Computed values

- CsLiNb2O6 in P4/mmm, no. 123: MACE-MPA-0 (machine-learned potential) (remark: without LO-TO splitting) highest Γ-point phonon frequency 793 1/cm
- ordered Cd0.5Zn0.5O in P3m1, no. 156, +1.2% biaxial strain in the (0001) plane: GGA-PBE (remark: without LO-TO splitting) highest Γ-point phonon frequency 511 1/cm
- C, sheet, -1.6% biaxial strain in its plane: SCC-DFTB+LJ (tight binding) (remark: without LO-TO splitting) highest Γ-point phonon frequency 1895 1/cm
- Ag2GaAlS4 in I-4, +2.4% biaxial strain in the (001) plane: PET-OMAD-S (machine-learned potential) (remark: without LO-TO splitting) highest Γ-point phonon frequency 420 1/cm
- RbN2 in I4/mmm, no. 139, on the lattice of CsN2: PET-OMAD-S (machine-learned potential) (remark: without LO-TO splitting) highest Γ-point phonon frequency 1896 1/cm
- BaAgBi in P63/mmc, no. 194, at 0.5 GPa: optB88-vdW (remark: without LO-TO splitting) highest Γ-point phonon frequency 122 1/cm
- O3-LiCoO2, -1.5% biaxial strain in the (11-20) plane, other dimensions held: BLYP (remark: without LO-TO splitting) highest Γ-point phonon frequency 573 1/cm; vs experimental value: unstrained LiCoO2 (rhombohedral layered, R-3m): highest zone-centre phonon 595 cm⁻¹ (Raman spectroscopy)
- MnFeCo6 in P4/mmm: SevenNet-0 (machine-learned potential) (remark: without LO-TO splitting) highest Γ-point phonon frequency 221 1/cm
- Pt2Au2CdGe in P-6m2, no. 187: MACE-MPA-0 (machine-learned potential) (remark: without LO-TO splitting) highest Γ-point phonon frequency 177 1/cm
- CoCl2, sheet, +1.5% uniaxial strain along a shortest lattice vector, other dimensions held: SevenNet-0 (machine-learned potential) (remark: without LO-TO splitting) highest Γ-point phonon frequency 227 1/cm
- defect chalcopyrite CdIn2Te4, +1.6% uniaxial strain along [001], other dimensions held: GGA-PBEsol (remark: without LO-TO splitting) highest Γ-point phonon frequency 171 1/cm; vs experimental value: unstrained CdIn2Te4 (I-42m): highest zone-centre phonon 169 cm⁻¹ (infrared reflectivity)
- YLuF6 in P2/m, no. 10: GGA-PBEsol (remark: without LO-TO splitting) highest Γ-point phonon frequency 462 1/cm
- Sc3InAl2N6 in P4mm, no. 99, +1.6% biaxial strain in the (001) plane: GGA-PBE (remark: without LO-TO splitting) highest Γ-point phonon frequency 801 1/cm
- MgSiO3 in Cm, no. 8: rigid-ion Morse (force field) (remark: doubtful: it relaxed to a cell whose proportions differ from the given one's by over 8%; without LO-TO splitting) highest Γ-point phonon frequency 964 1/cm; vs experimental value: MgSiO3 (R-3): highest zone-centre phonon 802 cm⁻¹ (powder, 293 K, Raman spectroscopy)
- tetragonal PbTiO3 in P4mm, no. 99, -2.4% biaxial strain in the (001) plane: GGA-PBEsol (remark: without LO-TO splitting) highest Γ-point phonon frequency 726 1/cm; vs experimental value: unstrained PbTiO3 (tetragonal perovskite, P4mm): highest zone-centre phonon 626.8 cm⁻¹ (ceramic, 300 K, unpolarised Raman)
- PtLiSi in F-43m, +2% biaxial strain in the (001) plane: MACE-MPA-0 (machine-learned potential) (remark: without LO-TO splitting) highest Γ-point phonon frequency 441 1/cm